Calculated properties

## Mg3Zn3S4Se2 (space group P3m1), -2% uniaxial strain along [1-100]
PET-MAD-S 1.6 (machine-learned potential) results
volume: 22.1 Å³ per atom

## MgCdPbHgSe4 (space group I-4), at 4.5 GPa
GGA-PBEsol results
volume: 27.8 Å³ per atom

## tetragonal silicon diselenide (SiSe$_{2}$) (space group I$\bar{4}$2d), at p = 6 GPa
GGA-PBEsol results
volume: 21.3 Å³ per atom
expt.: SiSe2 (Ibam) at ambient pressure: volume 28.25 Å³/atom (diffraction)

## orthorhombic ZnRu$_{4}$Ni$_{2}$Hf (space group Amm2)
PET-OMAD-S (machine-learned potential) results
volume: 13.5 Å³ per atom